First-principles data

BeAu2SiSe4 (space group I-42m) by GGA-PBEsol → atomic volume 22 Å³/atom
chalcopyrite CuBS2, +4.5% uniaxial strain along [001] by DD-RSH-CAM → computed band gap 3.4 eV; vs experimental value: CuBS2 (I-42d): optical gap 3.61 eV (at an unstated temperature, by diffuse reflectance, on a powder)
NiCuAl (space group Imm2) by HSE → electronic DOS in a window of about ±0.2 eV centered on the Fermi energy 0.309 states/eV per atom, average Fermi velocity 8.735 10⁵ m/s
pyrochlore Lu2V2O7 (space group Fd-3m), +2.4% uniaxial strain along [110] by PBEsol+U → largest single-site spin moment (m_max) 1.044 μ_B; vs experimental value: unstrained Lu2V2O7 (Fd-3m): ordered moment 0.97 μB (powder, for V, 5 K, SQUID saturation moment per V)
Sc2Ir3Ga (space group R-3m) by r²SCAN → ρ 12.40 g/cc, average distance from each atom to its closest neighbor 2.619 Å, lattice parameter a 5.407 Å, unit cell dimension c 11.68 Å, average Sc-site bond length (16 nearest neighbors) 3.083 Å
Be2HgZnS4 (space group P3m1) by B3PW91 → computed direct band gap 2.450 eV
Cs2LiIrCl6 (space group Fm-3m) by PET-MAD-S 1.6 (machine-learned potential) → atomic volume 26 Å³/atom
LaPtGe2Si (space group I4mm) by r²SCAN → enthalpy of formation -0.8 eV/atom